| formula | space group | case | functional | remark | result | experiment |
|---|---|---|---|---|---|---|
| cubic LiBiHfTiO₆ | No. 216 | - | PBEsol | doubtful | effective mass of electrons 0.28 m_e | - |
| trigonal NaLi₅Bi₂ | No. 156 | - | LDA | doubtful | effective mass of electrons 0.08 m_e | - |
| rhombohedral Cd₄HgTe₅ | No. 160 | - | PBEsol | - | atomic volume 34.3 Å³ per atom | - |
| rhombohedral Fe₂O₃ | No. 167 | under biaxial strain of +1% in the (101̄0) plane | PBEsol | - | net spin moment 0.40 μB/atom | unstrained Fe2O3 (maghemite): saturation moment per atom = 0.472 μB (powder) |
| tetragonal TaNbO₄ | No. 113 | - | MACE-MPA-0 (machine-learned potential) | - | shear modulus (VRH average) 73.52 GPa; VRH-averaged elastic modulus E 200.8 GPa; second-order elastic constant C11 307.5 GPa; second-order elastic constant C12 222.5 GPa; second-order elastic constant C13 209.3 GPa; second-order elastic constant C33 349.6 GPa | - |
| rock-salt LiH | - | under biaxial strain of +2% in the (001) plane | PBEsol | without LO-TO splitting | ω_max(Γ) 672 cm^-1 | unstrained LiH (Fm-3m): highest zone-centre phonon = 592.4 cm⁻¹ |
| Ga2PAs | P3m1 | - | SevenNet-0 (machine-learned potential) | - | bulk modulus B 66 GPa | - |
| rhombohedral Pt₃PO₄F₃ | No. 146 | - | MACE-MPA-0 (machine-learned potential) | - | bulk modulus B 27 GPa | - |
| tetragonal WO₃ | No. 113 | - | PBE0@PBE | - | calculated E_g 3.38 eV | WO3 (P21/c): band gap = 2.76 eV |
| orthorhombic Cd₂MgZnSe₄ | No. 17 | - | PBE+D3(BJ) | doubtful: it includes the strain energy of another functional's geometry | formation enthalpy -0.73 eV per atom | - |
| hexagonal Na₃Sb | No. 194 | at 4 gigapascals | PBE+D3(BJ) | - | calculated minimum direct energy gap 1.013 eV | Na3Sb (hexagonal, Na3As type, P63/mmc): band gap = 1.1 eV (n-type) |
| tetragonal Ni₆SbS₂ | No. 107 | - | PET-OMat-S (machine-learned potential) | - | lowest q = 0 optical phonon frequency ν_opt (minus sign if imaginary) -72.04 cm^-1 | - |
| Co2Ni2PbGe | P3m1 | at 5 GPa | LDA | - | near-Fermi-level density of states (DOS, window half-width ≈ 0.2 eV) 0.863 states/eV per atom | - |
| tetragonal HfSi₅N₈ | No. 82 | - | PET-MAD-S 1.6 (machine-learned potential) | - | atomic volume 10.5 Å³ per atom | - |
| vacancy-ordered double perovskite Cs₂TeCl₆ | - | under biaxial strain of +1% in the (001) plane | GLLB-SC | doubtful | hole eff. mass (directional harmonic avg.) 2.771 m_e | - |
| LaMn2Si2 | I4/mmm | - | PBEsol | - | atomic volume 16.5 Å³ per atom | volume = 18.03 Å³/atom (diffraction) |
| tetragonal Cu₃Zn₂S₅ | No. 139 | - | PBEsol | - | near-Fermi-level density of states (DOS, window half-width ≈ 0.2 eV) 0.449 states/eV per atom | - |
| tetragonal Na₃AsSe₄ | No. 114 | - | HSE06@PBE | - | calculated minimum direct energy gap 1.271 eV | - |
| rhombohedral CdBr₂ | No. 166 | with the lattice vectors of CdCl₂ | PBE+D3(BJ) | doubtful | refractive index difference n_e − n_o -0.039 | - |
| orthorhombic TaW₂Co₈Ni | No. 25 | - | PBE | - | near-Fermi-level density of states (DOS, window half-width ≈ 0.4 eV) 0.725 states/eV per atom; spin polarization near E_F -20.48 %; largest on-site spin moment 0.401 μ_B | - |
| tetragonal Pb₂F₂ClBr | No. 99 | - | r2SCAN | doubtful | hole eff. mass (directional harmonic avg.) 1.384 m_e | - |
| rhombohedral ZrTi₄N₅ | No. 166 | under biaxial strain of +1.6% in the (101̄0) plane | PBE | - | near-Fermi-level density of states (DOS, window half-width ≈ 0.2 eV) 0.439 states/eV per atom; total energy per atom referenced to zero strain 8.266 meV atom⁻¹; average in-plane normal stress (+ tensile, − compressive) 8.171 GPa | - |
| Janus SnSSe | - | - | GW (G₀W₀@PBE) | - | calculated minimum direct energy gap 1.806 eV | - |
| Chevrel-phase NaMo₆Se₈ | - | under biaxial strain of +3% in the (101̄0) plane | LAK | - | calculated E_g 0.00 eV | - |
| trigonal MgZn₅Se₆ | No. 156 | under biaxial strain of -0.8% in the (101̄0) plane | LDA | - | calculated minimum direct energy gap 1.396 eV | - |
| tetragonal Hf₂Si₂PI | No. 99 | - | PET-OMat-S (machine-learned potential) | - | bulk modulus B 80 GPa | - |
| rhombohedral ReAu₂Cl₆ | No. 148 | - | rVV10 | not the ground state; without LO-TO splitting | ω_max(Γ) 319 cm^-1 | - |
| trigonal Hf₃ZrNb₂N₆ | No. 156 | under biaxial strain of -3% in the (0001) plane | PBEsol | - | calculated E_g 0.00 eV | - |
| tetragonal KLaCr₂O₆ | No. 123 | at 4 gigapascals | PET-OMat-S (machine-learned potential) | - | atomic volume 11.4 Å³ per atom | - |
| cubic AgBr | No. 216 | - | PBEsol | - | bulk modulus B 37 GPa | AgBr (phase not stated): bulk modulus = 41.95 GPa (195 K) |
| wurtzite HgSe | - | - | PBE | doubtful: it includes the strain energy of another functional's geometry | energy relative to zinc blende 5.15 meV atom⁻¹ | - |
| trigonal SnGeTi₂O₈ | No. 143 | at 6 gigapascals | PBEsol+U | - | effective mass of electrons 1.20 m_e | - |